Calculated properties

Compound; Space group; Case; Theory; Remark; Highest Γ-point phonon frequency [cm^-1]; measured
tetragonal Mn2CoPd; P4/mmm, tetragonal; -; PET-OMat-S (machine-learned potential); without LO-TO splitting; 273; -
rutile GeO2; P42/mnm, tetragonal; uniaxially strained by +1% along [100]; DFT-PBEsol; without LO-TO splitting; 812; unstrained GeO2 (rutile-type, P42/mnm): highest zone-centre phonon = 873 cm⁻¹ (300 K, micro-Raman spectroscopy)
tetragonal HfV4N5; I4/m, tetragonal; -; PET-OMat-S (machine-learned potential); without LO-TO splitting; 688; -
Cu2O; Pn-3m; -0.75% uniaxial strain along [001]; DFT-PBE; without LO-TO splitting; 620; unstrained Cu2O (Pn-3m): highest zone-centre phonon = 79 meV (Γ4- (Γ15-) mode)
tetragonal GeTiO4; P-4m2, tetragonal; cell parameters taken from GeSnO4; DFT-PBEsol; without LO-TO splitting; 628; -
orthorhombic In2GaSb2As; Imm2, orthorhombic; -; DFT-r2SCAN; without LO-TO splitting; 226; -
Fe7PtPd6; P4/mmm; -; EAM (force field); without LO-TO splitting; 242; -
tetragonal Lu8O8STe3; P4/mmm, tetragonal; -; MACE-MPA-0 (machine-learned potential); without LO-TO splitting; 502; -
rhombohedral Ga4Al3As7; R3m, rhombohedral; -; PET-OMat-S (machine-learned potential); without LO-TO splitting; 365; -
YLuAl2O6; P-3m1; -; MACE-MPA-0 (machine-learned potential); without LO-TO splitting; 824; -
trigonal InGa3Se3S; P3m1, trigonal; -; r2SCAN+rVV10; without LO-TO splitting; 322; -
rhombohedral BaHgS2; R-3m, rhombohedral; -; DFT-r2SCAN; without LO-TO splitting; 370; -
orthorhombic Hg2MgSe2Te; Immm, orthorhombic; -; WC; without LO-TO splitting; 226; -
rhombohedral MoSTe; R3m, rhombohedral; at p = 1 GPa; PET-OMAD-S+D3(BJ) (machine-learned potential); without LO-TO splitting; 427; -
hexagonal La2O3; P-3m1, trigonal; uniaxially strained by +2% along [0001]; DFT-PBE; without LO-TO splitting; 420; unstrained La2O3 (P-3m1): highest zone-centre phonon = 408 cm⁻¹ (single crystal, Raman spectroscopy)
PbCl2; -; nanosheet, biaxially strained in plane by +4.5%; DFT-PBEsol; without LO-TO splitting; 163; -